Crystal & Symmetry & System & observed & Theory & Formation energy [eV/atom] \\
\hline
YCr2Si2 & I4/mmm & - & - & DFT-r2SCAN & -0.57 \\
LiB2O2N & Cc & - & - & DFT-r2SCAN & -2.01 \\
L10 VRh & - & - & - & DFT-PBE & -0.37 \\
cerium lutetium protactinium oxide CeLuPaO6 & Imm2 & - & - & r2SCAN+U & -3.97 \\
half-Heusler HfPtSn & - & no spin & - & DFT-r2SCAN & -1.08 \\
sodium rhodium fluoride NaRhF6 & I-4m2 & - & - & DFT-r2SCAN & -1.94 \\
tetragonal YOCl & P4/nmm & - & formation enthalpy -1005 kJ/mol (powder, 298 K, solution calorimetry in 4 N HCl) & DFT-r2SCAN & -3.42 \\
Li5Fe2O7 & P-1 & - & - & r2SCAN+U & -1.83 \\
lithium manganese oxide LiMnO2 & P2_1/c & - & LiMnO2 (Pmmn): formation enthalpy -2.175 eV/atom (powder, 300 K) & r2SCAN+U & -2.14 \\
Ta2S4I & P-3m1 & - & - & r2SCAN+rVV10 & -0.99 \\
La3MnPO3Te & P4/nmm & - & - & DFT-r2SCAN & -2.83 \\
calcium nickel phosphide Ca6Ni16P7 & Fm-3m & - & - & DFT-r2SCAN & -0.52 \\
Ti-Ta-Al compound TiTaAl6 & P4/mmm & - & - & DFT-PBE & -0.36 \\
bismuth rhodium telluride BiRhTe2 & P2_1/m & - & - & r2SCAN+rVV10 & -0.28 \\
zirconium titanium beryllium telluride Zr5Ti4Be12Te3 & P-62m & - & - & DFT-r2SCAN & -0.38 \\
manganese tin fluoride MnSn2F6 & P2_1/c & - & - & DFT-PBEsol & -2.21 \\
Ca2AgBi & Fm-3m & - & - & DFT-r2SCAN & -0.68 \\
Ti2S2F & I4/mmm & - & - & DFT-PBE & -1.86 \\
manganese sulfide MnS2 & P-3m1 & - & MnS2 (Pa-3): formation enthalpy -223.9 kJ/mol (298 K) & r2SCAN+rVV10 & -0.80 \\
Gd3SnB & Pm-3m & - & - & DFT-r2SCAN & -0.49 \\
thallium gold sulfide TlAuS2 & P3_121 & - & - & r2SCAN+rVV10 & -0.12 \\
rubidium hafnium sulfide Rb2HfS3 & C2/m & - & - & DFT-PBE & -1.43 \\
SrCuSeF & P4/nmm & - & - & r2SCAN+rVV10 & -2.28 \\
GdCuOSe & P4/nmm & - & - & DFT-r2SCAN & -2.15 \\
lithium beryllium nitride LiBeN & P6_3/mmc & - & - & r2SCAN+rVV10 & -0.99 \\
potassium beryllium sulfide K2Be3S4 & C222 & - & - & DFT-PBE & -1.11 \\
MnFeSiN3 & C2 & - & - & DFT-r2SCAN & -0.72 \\
LaPdGe & C2/m & - & - & DFT-r2SCAN & -0.94 \\
CsBi2ClF6 & P-3m1 & - & - & r2SCAN+rVV10 & -2.56 \\
rubidium copper fluoride RbCuF4 & P4/mbm & - & - & DFT-r2SCAN & -2.20 \\
GdOs2Si2B & P4/mmm & - & - & DFT-PBE & -0.51 \\
silver yttrium sulfide AgYS2 & I4_1md & - & - & DFT-r2SCAN & -1.54 \\